- TaSi₃C₂Ge₂ in P3m1, no. 156: DFT (PBE) (remark: doubtful: it includes the strain energy of another functional's geometry) ΔEf 0.12 eV per atom
- MgCd2S2Se in P3m1: DFT (PBEsol) ΔEf -0.84 eV per atom
- AgLiClBr in P3m1, no. 156: PBE+D3(BJ) average volume per atom 24.7 A^3/atom
- Mn₆IrPd in P6̄m2, no. 187: DFT (PBE) average volume per atom 11.8 A^3/atom
- InAl₅As₆ in Pmm2, no. 25: optB88-vdW me* 0.22 mₑ
- HfZrSi2 in Cmmm: DFT (PBE) DOS near EF (about ±0.2 eV) 0.470 states/eV per atom, mean Fermi velocity ⟨vF⟩ 4.367 10⁵ m/s
- Y₂ScInN₄ in Cm, no. 8: PET-OMAD-S (machine-learned potential) lowest zone-center optical phonon frequency (negative if imaginary) 112.0 cm-1
- GaSc₂AlN₄ in P2/m, no. 10: PET-OMAD-S (machine-learned potential) ΔEf -1.39 eV per atom
- AlPS₄ in P222, no. 16: HSE06@PBE calculated energy gap 3.66 eV
- Mg₃S₂Se in P3m1, no. 156: PET-MAD-S 1.6 (machine-learned potential) average volume per atom 23.9 A^3/atom
- CuAl₂ in I4/mmm, no. 139, under biaxial strain of +2.4% in the (001) plane: PW91 DOS near EF (about ±0.2 eV) 0.373 states/eV per atom, mean Fermi velocity ⟨vF⟩ 10.90 10⁵ m/s
- Zn3P2 in Ia-3: DFT (PBEsol) average volume per atom 17.9 A^3/atom [experiment: Zn3P2 (P42/nmc): volume = 18.59 Å³/atom (diffraction)]
- Al₂PAs in R3m, no. 160, (0001)-plane biaxial strain: +3%, cell clamped out of plane: GFN1-xTB (tight binding) strain-induced change in total energy 18.39 meV per atom, direction-averaged in-plane stress σip (positive for tension) 4.245 GPa
- TiPdNi₂Si₈ in Cmmm, no. 65: DFT (PBE) (remark: doubtful: it includes the strain energy of another functional's geometry) ΔEf -0.23 eV per atom
- CrCoBr4 in Cmmm: DFT (PBEsol) magnetic moment per atom 0.17 μB per atom
- Y₂Sc₂InN₅ in C2/m, no. 12: SCAN (remark: doubtful: it includes the strain energy of another functional's geometry) ΔEf -1.64 eV per atom
- Ga₅P₂As₃ in R3m, no. 160, under biaxial strain of -4.5% in the (0001) plane: DFT (PBE) average volume per atom 21.2 A^3/atom
- AgCu₂Ge in Pm, no. 6, uniaxial strain ε = -3% along [010]: r2SCAN meta-GGA DOS near EF (about ±0.2 eV) 0.256 states/eV per atom, uniaxial stress σ (positive in tension) -2.155 GPa
- Pd2GeSi in P21: DFT (PBEsol) ΔEf -0.43 eV per atom
- Hf₂Nb₃CN₄ in Cm, no. 8, [001], [010] shear strain component = +4.5%: DFT (PBEsol) DOS near EF (about ±0.2 eV) 0.354 states/eV per atom, strain-induced change in total energy 14.78 meV per atom, shearing stress 9.455 GPa
- SnSi₄C₃Ge₂ in R3m, no. 160, pressurized to 1.5 GPa: DFT (PBEsol) volume change -1.271 %
- InAu2PbSn2 in R3m: RPBE (remark: doubtful: it includes the strain energy of another functional's geometry) ΔEf -0.09 eV per atom
- BeCd₂HgS₄ in Pm, no. 6: DFT (PBE) average volume per atom 22.8 A^3/atom
- YHfFe₄ in F4̄3m, no. 216, AFM, alternating (001) planes: DFT (PBEsol) average volume per atom 13.8 A^3/atom
- Sr₂ZrSnO₆ in P4/mmm, no. 123, with the lattice vectors of Sr₂TiSnO₆: DFT (PBE) calculated min. direct gap 3.763 eV
- SnSi₅C₄Ge₂ in P3m1, no. 156: DFT (PBEsol) lattice parameter along the a axis 3.380 Å, cell parameter along the c axis 17.30 Å, calculated density 4.388 g/cm³, average distance from each atom to its closest neighbor 1.982 Å
- wurtzite MgO in P6₃mc, no. 186, [11̄00], [0001] shear strain component = +1.8%: DFT (PBE) lowest zone-center optical phonon frequency (negative if imaginary) 186.8 cm-1, average electronic part of the relative permittivity 2.983, orientationally averaged refractive index in the long-wavelength limit 1.727 [experiment: unstrained MgO (Fm-3m): refractive index = 1.74 (at 589 nm); unstrained MgO (phase not stated): electronic permittivity = 2.95 (optical frequencies)]
- SnGe₅N₈ in F4̄3m, no. 216: PET-OMat-S (machine-learned potential) average volume per atom 10.8 A^3/atom
- FeCr₂S₄ in Fd3̄m, no. 227, uniaxial strain ε = -1.2% along [110]: DFT (PBEsol) magnetic moment per atom 0.29 μB per atom [experiment: unstrained FeCr2S4 (spinel, Fd-3m): saturation moment per atom = 0.214 μB]
- TiMo₃C₄ in P3m1, no. 156: DFT-LDA average volume per atom 11.4 A^3/atom
- GeZnSnO₄ in Pmma, no. 51: HSE06 hybrid DFT calculated min. direct gap 0.919 eV
- olivine LiMnPO₄: r2SCAN meta-GGA (remark: not the ground state) max. atomic spin moment ms 4.574 Bohr magnetons [experiment: ordered moment = 5.2 μB (olivine, for Mn, neutron diffraction)]